According to LDA, Fe4HfPd (F-43m) has a DOS near EF (about ±0.2 eV) of 1.126 states/eV per atom, a spin polarization around the Fermi energy of -22.95 % and a maximum atom-resolved spin moment of 1.975 Bohr magnetons.

At the vdW-DF-cx level, N2S6V (R3) (+2.25% (0001) biaxial strain, out-of-plane dimension fixed) shows a DOS near EF (about ±0.2 eV) of 0.388 states/eV per atom.

According to r2SCAN, Tl4AsBi3 (P-43m) has a DOS near EF (about ±0.2 eV) of 0.201 states/eV per atom.

At the AM05 level, MgLaSn (I4/mmm) (remark: doubtful: the average over energy may be far from the value at the Fermi level itself, and can even change the other way) shows a DOS near EF (about ±0.2 eV) of 0.523 states/eV per atom.

According to SOGGA, AgAl3Ti4 (Pmmm) has a DOS near EF (about ±0.2 eV) of 0.982 states/eV per atom.

At the r2SCAN+rVV10 level, CGaRe2 (R3m) shows a DOS near EF (about ±0.2 eV) of 0.720 states/eV per atom and a mean Fermi velocity ⟨vF⟩ of 3.651 10⁵ m/s.

According to SCAN, AuC2CuV4 (P-6m2) has a DOS near EF (about ±0.2 eV) of 0.671 states/eV per atom.

According to MGGAC, PtSnTe4 (P2/m) has a DOS near EF (about ±0.2 eV) of 0.356 states/eV per atom.

According to HSE06, LaRuGe3 (I4mm) has a DOS near EF (about ±0.2 eV) of 0.303 states/eV per atom.

According to TPSS, MoN3V2 (R32) (in the Ta2MoN3 lattice) has a DOS near EF (about ±0.2 eV) of 0.540 states/eV per atom.

At the LDA level, Pt2Ni2CuRu3 (Fmmm) (+2% biaxial strain in the (001) plane) shows a DOS near EF (about ±0.2 eV) of 1.598 states/eV per atom.

According to LDA, C2TaV (R-3m) has a DOS near EF (about ±0.2 eV) of 0.397 states/eV per atom and a mean Fermi velocity ⟨vF⟩ of 5.009 10⁵ m/s.

At the PBEsol level, CHf2N3Ti2 (Pmm2) shows a DOS near EF (about ±0.2 eV) of 0.356 states/eV per atom, a polycrystalline shear modulus in the Voigt-Reuss-Hill approximation of 184.5 GPa, a polycrystalline Young's modulus (Hill) of 452.0 GPa, a Hill-averaged Poisson ratio of 0.225, a polycrystalline longitudinal sound velocity of 7.242 km s⁻¹ and a transverse elastic wave velocity in the polycrystal of 4.314 km s⁻¹.

According to PBEsol, GeNiPtSi (Pmc2_1) has a DOS near EF (about ±0.2 eV) of 0.257 states/eV per atom, a polycrystalline shear modulus in the Voigt-Reuss-Hill approximation of 79.55 GPa, a polycrystalline Young's modulus (Hill) of 206.8 GPa, a Hill-averaged Poisson ratio of 0.300, a polycrystalline longitudinal sound velocity of 5.149 km s⁻¹ and a transverse elastic wave velocity in the polycrystal of 2.753 km s⁻¹.

According to LDA, HfLaP2 (R-3m) (in the SrHfP2 lattice) has a DOS near EF (about ±0.2 eV) of 0.374 states/eV per atom and a mean Fermi velocity ⟨vF⟩ of 6.488 10⁵ m/s.

According to PBEsol, AgPtW (P4/nmm) (+2.4% equibiaxial strain in (001)) has a DOS near EF (about ±0.2 eV) of 0.392 states/eV per atom, an energy relative to the unstrained structure of 20.11 meV atom⁻¹ and an avg. in-plane stress (+ = tension) of 8.025 GPa.

At the PBEsol level, MgSn4Se5 (R-3m) (-1% biaxial strain in the (0001) plane) shows a DOS near EF (about ±0.2 eV) of 0.056 states/eV per atom, an energy relative to the unstrained structure of 1.264 meV atom⁻¹ and an avg. in-plane stress (+ = tension) of -0.741 GPa.

At the r2SCAN+rVV10 level, Al5PtRu4 (P4/mmm) (in the Co4PtAl5 lattice) shows a DOS near EF (about ±0.2 eV) of 0.480 states/eV per atom.

At the TM level, ZrNbV2N4 (Pmm2) shows a DOS near EF (about ±0.2 eV) of 0.476 states/eV per atom.

According to r2SCAN, MoPdTi2 (Fm-3m) has a DOS near EF (about ±0.2 eV) of 0.404 states/eV per atom, a mean Fermi velocity ⟨vF⟩ of 3.776 10⁵ m/s, a free-carrier plasma energy averaged over all directions of 3.507 eV and a bulk resistivity × MFP, directional mean of 17.10 10⁻¹⁶ Ω m².

According to PBEsol, C2GeSn5 (R3m) has a DOS near EF (about ±0.2 eV) of 0.329 states/eV per atom.

At the PBEsol level, W (ε_[110] = +1.5%, uniaxial) shows a DOS near EF (about ±0.2 eV) of 0.468 states/eV per atom, a mean Fermi velocity ⟨vF⟩ of 8.153 10⁵ m/s, a free-carrier plasma energy averaged over all directions of 7.732 eV, a bulk resistivity × MFP, directional mean of 8.021 10⁻¹⁶ Ω m², an energy relative to the unstrained structure of 4.057 meV atom⁻¹ and an axial stress under uniaxial loading (tensile positive) of 5.529 GPa. Experiment gives W (Im-3m) a product of resistivity and mean free path of 10.1 10⁻¹⁶ Ω m² (film, by Fuchs' model, Fuchs-Sondheimer fit of resistivity against thickness). Experiment gives unstrained W (Im-3m) a plasma energy of 7 eV (infrared surface-wave interferometry).

At the vdW-DF level, MoTaW4 (Cmm2) shows a DOS near EF (about ±0.2 eV) of 0.430 states/eV per atom.

According to HISS, Zr3VP4 (P3m1) has a DOS near EF (about ±0.2 eV) of 0.325 states/eV per atom.

According to r2SCAN+SOC, HfAu2In (P4/mmm) has a DOS near EF (about ±0.2 eV) of 0.598 states/eV per atom and a mean Fermi velocity ⟨vF⟩ of 5.111 10⁵ m/s.

According to r2SCAN-L, Ta2Zr5 (I4/mmm) has a DOS near EF (about ±0.2 eV) of 1.487 states/eV per atom.

According to r2SCAN, GeMg2Sn (I4/mmm) has a DOS near EF (about ±0.2 eV) of 0.356 states/eV per atom, a mean Fermi velocity ⟨vF⟩ of 12.10 10⁵ m/s, a free-carrier plasma energy averaged over all directions of 9.428 eV, a basal-plane Drude plasma energy ħω_p of 10.24 eV, a bulk resistivity × MFP, directional mean of 8.015 10⁻¹⁶ Ω m² and a ρ0λ within the basal plane of 7.082 10⁻¹⁶ Ω m².

At the r2SCAN level, Al3Ni2Y (P6/mmm) (in the YPd2Al3 lattice) shows a DOS near EF (about ±0.2 eV) of 0.517 states/eV per atom and a maximum atom-resolved spin moment of 0.000 Bohr magnetons.

At the PBEsol level, B4InP5 (R3m) shows a DOS near EF (about ±0.2 eV) of 0.162 states/eV per atom.

According to r2SCAN+rVV10, HfOSTi (R3m) has a DOS near EF (about ±0.2 eV) of 0.453 states/eV per atom, a mean Fermi velocity ⟨vF⟩ of 3.908 10⁵ m/s, a free-carrier plasma energy averaged over all directions of 4.424 eV, a basal-plane Drude plasma energy ħω_p of 4.829 eV, a c-axis Drude plasma frequency of 3.475 eV and a bulk resistivity × MFP, directional mean of 13.06 10⁻¹⁶ Ω m².

According to HSE06, AsNi5Si (P4/mmm) (+1% uniaxial deformation along [001], cell otherwise fixed) has a DOS near EF (about ±0.2 eV) of 0.383 states/eV per atom, an energy relative to the unstrained structure of 0.924 meV atom⁻¹ and an axial stress under uniaxial loading (tensile positive) of 2.563 GPa.

At the PBEsol level, Al2Ir (P-62m) shows a DOS near EF (about ±0.2 eV) of 0.243 states/eV per atom, a polycrystalline shear modulus in the Voigt-Reuss-Hill approximation of 80.51 GPa, a polycrystalline Young's modulus (Hill) of 210.7 GPa, a stiffness matrix element C11 of 331.3 GPa, a stiffness matrix element C12 of 169.3 GPa and a stiffness matrix element C13 of 98.91 GPa.